Simulation summary

orthorhombic europium manganite | r2SCAN+U, at 300 K with vibrations | average volume per atom 11.5 Å3/atom [expt.: volume 11.67 Å³/atom (diffraction)]
lead hexaferrite (PbFe<sub>12</sub>O<sub>19</sub>) | r2SCAN0 | average volume per atom 10.7 Å3/atom [expt.: volume 10.44 Å³/atom (diffraction)]
Li<sub>2</sub>MoO<sub>3</sub>(TeO<sub>3</sub>) (P2<sub>1</sub>/c, monoclinic) | RPBE | average volume per atom 13.6 Å3/atom [expt.: volume 12.17 Å³/atom (293 K, diffraction)]
europium (Im-3m, cubic) | vdW-DF3-opt2 | average volume per atom 38.6 Å3/atom
chalcopyrite copper indium ditelluride | AM05 | average volume per atom 29.9 Å3/atom [expt.: volume 29.33 Å³/atom (diffraction)]
chalcopyrite magnesium silicon diphosphide | DFT (LDA) | average volume per atom 20.3 Å3/atom [expt.: volume 20.65 Å³/atom (diffraction)]
monoclinic boron trisulfide | DFT-r2SCAN | average volume per atom 21.3 Å3/atom [expt.: volume 20.04 Å³/atom (diffraction)]
tetragonal lead(II) titanate (P4mm, tetragonal) | optB86b-vdW | average volume per atom 12.8 Å3/atom [expt.: volume 12.67 Å³/atom (158 K, diffraction)]
lanthanum zirconium oxide pyrochlore | r2SCAN0 | average volume per atom 14.2 Å3/atom [expt.: volume 14.35 Å³/atom (diffraction)]
rock-salt lanthanum monosulphide (Fm-3m, cubic) | BEEF-vdW | average volume per atom 25.8 Å3/atom [expt.: volume 25.08 Å³/atom (diffraction)]
scheelite-type PbWO4 (I41/a) | r2SCAN+D3 (remark: D3 may have made this false) | average volume per atom 14.9 Å3/atom [expt.: volume 14.91 Å³/atom (1 K, diffraction)]
Heusler Ni2TiGa (Fm-3m) | RPBE | average volume per atom 13.1 Å3/atom [expt.: volume 12.71 Å³/atom (diffraction)]
shandite-type Co<sub>3</sub>Sn<sub>2</sub>S<sub>2</sub> | r2SCAN0 | average volume per atom 16.5 Å3/atom [expt.: volume 15.54 Å³/atom (diffraction)]
orthorhombic silicon(IV) sulfide | PET-OMat (a learned potential that was trained on PBE), at its own relaxed structure and not DFT's | average volume per atom 34.2 Å3/atom [expt.: volume 24.96 Å³/atom (diffraction)]
KCN (Pmmn) | DFT-PBEsol | average volume per atom 22.2 Å3/atom
cubic nickel diselenide | RPBE | average volume per atom 18.2 Å3/atom [expt.: volume 17.67 Å³/atom (diffraction)]
corundum-type Mg<sub>4</sub>Ta<sub>2</sub>O<sub>9</sub> | r2SCANh | average volume per atom 10.7 Å3/atom [expt.: volume 10.82 Å³/atom (diffraction)]
RbAuCl4 (C2/c) | DFT-HSE06 | average volume per atom 31.9 Å3/atom [expt.: volume 29.33 Å³/atom (diffraction)]
SrCd<sub>2</sub>Sb<sub>2</sub> (P-3m1, trigonal) | vdW-DF3-opt2 | average volume per atom 30.2 Å3/atom [expt.: volume 30.04 Å³/atom (diffraction)]
orthorhombic strontium dihydride | revPBE | average volume per atom 15.4 Å3/atom [expt.: volume 14.93 Å³/atom (293 K, diffraction)]
alpha-chromium sesquioxide | vdW-DF3-opt2 | average volume per atom 9.5 Å3/atom [expt.: volume 9.66 Å³/atom (diffraction)]
MnV<sub>2</sub>O<sub>4</sub> (Fd-3m, cubic) | BEEF-vdW | average volume per atom 11.1 Å3/atom [expt.: volume 11.04 Å³/atom (diffraction)]
IrO2 (P42/mnm) | DFT-PBE | average volume per atom 10.9 Å3/atom [expt.: volume 10.68 Å³/atom (diffraction)]
Bi4Ge3O12 (I-43d) | r2SCANh | average volume per atom 15.3 Å3/atom [expt.: volume 15.22 Å³/atom (diffraction)]
spinel trinickel tetrasulfide | B3LYP | average volume per atom 16.6 Å3/atom [expt.: volume 15.10 Å³/atom (diffraction)]
Na<sub>2</sub>Zn<sub>3</sub>(SeO<sub>3</sub>)<sub>4</sub> (C2/c, monoclinic) | r2SCAN0 | average volume per atom 14.0 Å3/atom [expt.: volume 14.16 Å³/atom (293 K, diffraction)]
W5Si3-type pentavanadium trisilicide | DFT-r2SCAN | average volume per atom 12.9 Å3/atom [expt.: volume 13.21 Å³/atom (diffraction)]
cubic tantalum(III) nitride | HSE06+D3 | average volume per atom 10.2 Å3/atom [expt.: TaN (P6/mmm): volume 11.31 Å³/atom (diffraction)]
tetragonal thallium indium telluride | PBE0 | average volume per atom 34.0 Å3/atom [expt.: volume 32.38 Å³/atom (diffraction)]
cadmium thiogallate (CdGa<sub>2</sub>S<sub>4</sub>) | PBE0 | average volume per atom 23.0 Å3/atom [expt.: volume 22.37 Å³/atom (diffraction)]
elemental silicon | SCAN | average volume per atom 20.0 Å3/atom [expt.: volume 20.02 Å³/atom (diffraction)]
FeSi-type osmium monosilicide | PET-OMat (a learned potential that was trained on PBE), at its own relaxed structure and not DFT's | average volume per atom 13.8 Å3/atom [expt.: volume 13.22 Å³/atom (diffraction)]